DFT results

According to HSEsol+SOC, LaNi₂P₂ (I4/mmm) ((001)-plane biaxial strain: -1%) has an average DOS within approximately ±0.2 eV of the Fermi level of 0.422 states/eV per atom.
According to GGA-PBEsol, Sr₃CaN₂Br₂ (R3̄m) (remark: doubtful) has a ⟨ε∞⟩ of 5.456 and a direction-averaged n(0) of 2.336.
At the HSE level, half-Heusler HfIrSb (F-43m) (remark: without LO-TO splitting) shows an ω_max(Γ) of 182 cm^-1.
According to rev-vdW-DF2, SnGeSi (C2/m) ((100)-plane biaxial strain: -0.8%) has an average DOS within approximately ±0.2 eV of the Fermi level of 0.030 states/eV per atom.
At the DSH level, LaYTl2S4 (P2/m) (+2.4% biaxial strain in the (001) plane) shows a calculated bandgap of 2.7 eV.
At the vdW-DF-cx level, PtCo₂Pd (P4mm) shows an average DOS within approximately ±0.2 eV of the Fermi level of 0.993 states/eV per atom, an average electron speed at the Fermi level of 3.661 10⁵ m/s, an electron spin polarization in an energy window around EF of -53.51 % and a max. atomic spin moment ms of 1.792 μB.
According to LAK, PbGeSi6 (R3m) (remark: doubtful: it includes the strain energy of another functional's geometry) has a ΔHf of 0.2 eV/atom.
At the HSE level, Ba₂SiO₄ (dibarium silicate) (Fddd) (lattice fixed to that of Sr₂SiO₄) shows a calculated lowest direct bandgap of 6.077 eV.
According to GGA-PBEsol, Fe2CoGe (P4/mmm) has a net magnetization of 1.3 μ_B/atom. Experiment gives Fe2CoGe (F-43m) a saturation moment per atom of 1.35 μB (polycrystal, 5 K, SQUID magnetometry at 5 T).
According to rVV10, Hf₃SSe₄Te (P3m1) (+1% uniaxial deformation along [112̄0], cell otherwise fixed) has an average DOS within approximately ±0.2 eV of the Fermi level of 0.203 states/eV per atom, an E_strained − E_unstrained of 0.781 meV atom⁻¹ and a uniaxial stress (+ tensile, − compressive) of 1.033 GPa.
At the HSE level, CrB-type yttrium monosilicide shows a volume per atom of 22 Å³ per atom.
According to optB88-vdW, RbNaLi₂Se₂ (P4mm) (remark: doubtful) has a directionally averaged hole effective mass (harmonic mean) of 0.939 mₑ.
According to DFT-LDA, chalcopyrite silver indium ditelluride has a volume per atom of 32 Å³ per atom. Measurements on it find a volume of 33.02 Å³/atom (diffraction).
According to HSE, Cr₂MoRh₉ (P3̄m1) (remark: doubtful) has a ΔHf of -0.2 eV/atom.
At the r²SCAN level, LaMgNi₂Ga₂ (P3̄m1) (at 3 gigapascals) (remark: without LO-TO splitting) shows an ω_max(Γ) of 321 cm^-1.
According to r²SCAN, RbLi₂ScSb₂ (P3̄m1) (remark: doubtful) has an electron band mass of 0.26 mₑ.
According to r²SCAN, Rb₂KCl₃ (P3̄m1) (remark: without LO-TO splitting) has an ω_max(Γ) of 172 cm^-1.
According to vdW-DF3-opt2, Cs₂Y₂MgZnSe₆ (Amm2) has an electron band mass of 0.57 mₑ.
At the GAM level, KBe₄As₃ (P4/mmm) shows a polycrystalline shear modulus in the Voigt-Reuss-Hill approximation of 25.55 GPa, an aggregate Young's modulus Y (VRH) of 64.11 GPa, a stiffness matrix element C11 of 133.4 GPa, a stiffness matrix element C12 of -3.43 GPa and a stiffness matrix element C13 of 18.22 GPa.
According to DFT-LDA, CsOsF₆ (caesium hexafluoroosmate(V)) (R3̄m) (+3.6% shear, axes [11̄00] and [112̄0]) has a net magnetization of 0.4 μ_B/atom.
At the HSE level, LaHgHfBi₃ (P2₁/m) shows a calculated bandgap of 0.0 eV.
At the HSE06+D3(BJ) level, SO₃ (sulfur(VI) oxide) (P2₁/c) (+3% shear, axes [001] and [010]) (remark: without LO-TO splitting) shows an ω_max(Γ) of 1564 cm^-1.
According to RPA@PBEsol, L12 NiPt₃ (remark: doubtful: it includes the strain energy of another functional's geometry) has a ΔHf of -0.1 eV/atom.
At the r²SCAN+D3(BJ) level, TaBSe (R3̄m) shows a length of lattice vector a of 3.238 angstrom, a lattice parameter c of 29.52 angstrom, a mass density of 10.06 g/cm^3 and an average nearest-neighbor distance ⟨dNN⟩ of 2.288 angstrom.